formula; space group; case; method; remark; result; experiment
GeCrTe3; -; Al substitutional on Cr in a sheet, 16.7% Al-doped; DFT-PBE; -; "computed largest Eg near the Fermi energy 0.490 eV; computed occupied-unoccupied gap 0.490 eV"; -
tetragonal TiPbO3; P4mm, #99; Nb substitutional on Ti, +2% (001) epitaxial strain, dopant fraction 1/8; PBE+U; -; "computed largest Eg near the Fermi energy 2.133 eV; computed occupied-unoccupied gap 0.000 eV"; -
ferroelectric NbLiO3; -; Ta substitutional on Nb, site fraction 1/8; TPSS; -; "computed largest Eg near the Fermi energy 3.679 eV; computed occupied-unoccupied gap 3.679 eV"; undoped NbLiO3 (R3c): band gap = 4.0 eV (approximate value)
Hf2SSe3; P3m1; neutral S-on-Hf antisite (next to 6 Se), 24-atom cell; PBE+D3(BJ); -; "computed largest Eg near the Fermi energy 0.320 eV; computed occupied-unoccupied gap 0.320 eV"; undoped Hf2SSe3 (alloy, P-3m1): band gap = 1.35 eV (300 K, optical absorption edge)
CdMgZn2S4; P3m1; neutral Mg vacancy, 32-atom cell; DFT-HSE06; doubtful: the moment doesn't fit the electron count, so bands are partly filled on this k-mesh; "computed largest Eg near the Fermi energy 2.399 eV; computed occupied-unoccupied gap 0.000 eV; net μ_spin per cell 1.012 μB; highest spin moment of any atom 0.263 μB"; -
trigonal Al2Ga4P3As3; P3m1, #156; -; DFT-HSE06; -; "computed largest Eg near the Fermi energy 1.681 eV; computed occupied-unoccupied gap 1.681 eV"; -
monoclinic ordered PbZr0.5Ti0.5O3; Pm, #6; neutral vacant Pb site, supercell size: 30 atoms; DFT-PBE; -; "computed largest Eg near the Fermi energy 1.573 eV; computed occupied-unoccupied gap 1.159 eV"; -
stannite HgCu2SiTe4; -; B substitutional on Si, site fraction 1/4; AM05; -; "computed largest Eg near the Fermi energy 0.261 eV; computed occupied-unoccupied gap 0.000 eV"; -
hexagonal Zr3Mg2O8; P6_3mc, #186; neutral Zr-on-Mg antisite defect (4-fold site), supercell size: 26 atoms; DFT-r2SCAN; -; "computed largest Eg near the Fermi energy 3.984 eV; computed occupied-unoccupied gap 0.637 eV"; -
4H-ZnS; -; -; PBE0; -; "computed largest Eg near the Fermi energy 3.991 eV; computed occupied-unoccupied gap 3.991 eV"; band gap = 3.85 eV (4H)
trigonal ZnSiN2; P3m1, #156; -; PBE+D3; -; "computed largest Eg near the Fermi energy 1.043 eV; computed occupied-unoccupied gap 1.043 eV"; -
GeSiO4; C2221; -; HSEsol; -; "computed largest Eg near the Fermi energy 6.268 eV; computed occupied-unoccupied gap 6.268 eV"; -
GaAlN2; P3m1; Fe substituting for Ga (site 1 of 2), 1 in 8; HSEsol; -; "computed largest Eg near the Fermi energy 3.045 eV; computed occupied-unoccupied gap 3.045 eV; net μ_spin per cell 5 μB; highest spin moment of any atom 4.011 μB"; -
GeSi3; Cmcm; P substituting for Si (next to 2 Ge and 2 Si), 4.17% P; DFT-PBE; -; "computed largest Eg near the Fermi energy 0.453 eV; computed occupied-unoccupied gap 0.000 eV"; -
rhombohedral ordered Ga0.5Al1.5O3; R3, #146; -; PBE0@PBE; -; "computed largest Eg near the Fermi energy 7.514 eV; computed occupied-unoccupied gap 7.514 eV"; Ga0.5Al1.5O3 (alloy, R-3c): band gap = 7.88 eV (film, XPS energy-loss onset)
Ge3SiO8; C2; neutral Ge vacancy (site 2 of 2), 24-atom cell; r2SCAN+rVV10; -; "computed largest Eg near the Fermi energy 1.981 eV; computed occupied-unoccupied gap 1.576 eV"; -
cubic ordered Ga0.75Al0.25N; P-43m, #215; -; WC; -; "computed largest Eg near the Fermi energy 2.410 eV; computed occupied-unoccupied gap 2.410 eV"; Ga0.75Al0.25N (alloy, P63mc): band gap = 3.95 eV (film, 106 nm, 300 K, spectroscopic ellipsometry)
rhombohedral ordered Mg0.5Zn0.5SnO3; R3, #146; -; DFT-r2SCAN; -; "computed largest Eg near the Fermi energy 2.728 eV; computed occupied-unoccupied gap 2.728 eV"; -
In4GaAlAs6; P1; -; PBEsol0; -; "computed largest Eg near the Fermi energy 1.552 eV; computed occupied-unoccupied gap 1.552 eV"; -
monoclinic SnCoNa2O4; C2/m, #12; -; DFT-HSE06; -; "computed largest Eg near the Fermi energy 2.721 eV; computed occupied-unoccupied gap 2.721 eV; highest spin moment of any atom 2.641 μB"; -
trigonal ordered W0.5Mo0.5S0.5Te1.5; P3m1, #156; -; HSE06@PBE; -; "computed largest Eg near the Fermi energy 0.905 eV; computed occupied-unoccupied gap 0.905 eV"; -
monoclinic Al3ScO6; Cm, #8; neutral vacant O site (next to 3 Al and 1 Sc), supercell size: 30 atoms; HSE03; -; "computed largest Eg near the Fermi energy 3.181 eV; computed occupied-unoccupied gap 3.181 eV"; -
orthorhombic HfSrO3; Imma, #74; -; HSE06@PBE; -; "computed largest Eg near the Fermi energy 5.772 eV; computed occupied-unoccupied gap 5.772 eV"; HfSrO3 (cubic perovskite, Pm-3m): band gap = 6.1 eV
Cd2SSe; P3m1; Sb substituting for S, 1 in 9; HSE06@PBE; doubtful; computed largest Eg near the Fermi energy 0.599 eV; -
MoS2; -; nanosheet; DFT (LDA); -; "computed largest Eg near the Fermi energy 1.855 eV; computed occupied-unoccupied gap 1.855 eV"; -
hexagonal Sc2O2S; P6_3/mmc, #194; -; DFT-HSE06; -; "computed largest Eg near the Fermi energy 3.240 eV; computed occupied-unoccupied gap 3.240 eV"; -
trigonal ordered Cd0.5Zn0.5S0.5Se0.5; P3m1, #156; I substitutional on S, site fraction 1/9; DFT-PBEsol; -; "computed largest Eg near the Fermi energy 0.605 eV; computed occupied-unoccupied gap 0.000 eV"; Cd0.5Zn0.5S0.5Se0.5 (wurtzite, P63mc): band gap = 2.45 eV (film, 300 K, optical transmission)
perovskite SnBaO3; -; Fe substitutional on Sn, 25% Fe-doped; PBE+U; doubtful: the moment doesn't fit the electron count, so bands are partly filled on this k-mesh; "computed largest Eg near the Fermi energy 1.478 eV; computed occupied-unoccupied gap 0.000 eV"; undoped SnBaO3 (cubic perovskite, Pm-3m): band gap = 3.17 eV (single crystal, 5 K, optical absorption)
hexagonal SrKCO3F; P-6m2, #187; -; revPBE+D3(BJ); -; "computed largest Eg near the Fermi energy 4.510 eV; computed occupied-unoccupied gap 4.510 eV"; optical gap = 6.36 eV (single crystal, UV transmission cut-off wavelength)
sulphohalite (Na6S2O8FCl); -; neutral Cl-on-S antisite defect, supercell size: 36 atoms; DFT-PBEsol; -; "computed largest Eg near the Fermi energy 3.114 eV; computed occupied-unoccupied gap 0.515 eV"; -
hexagonal BeSe; P6_3mc, #186; neutral Be self-interstitial, (0001)-oriented, in-plane biaxial strain of -3%, supercell size 36 atoms; HSE06@PBE; -; "computed largest Eg near the Fermi energy 2.248 eV; computed occupied-unoccupied gap 2.248 eV"; undoped BeSe (adamantine, F-43m): band gap = 4.3 eV (300 K)
trigonal ordered MoS0.5Se1.5; P3m1, #156; neutral interstitial F, supercell size: 24 atoms; DFT-PBEsol; -; "computed largest Eg near the Fermi energy 0.289 eV; computed occupied-unoccupied gap 0.000 eV"; -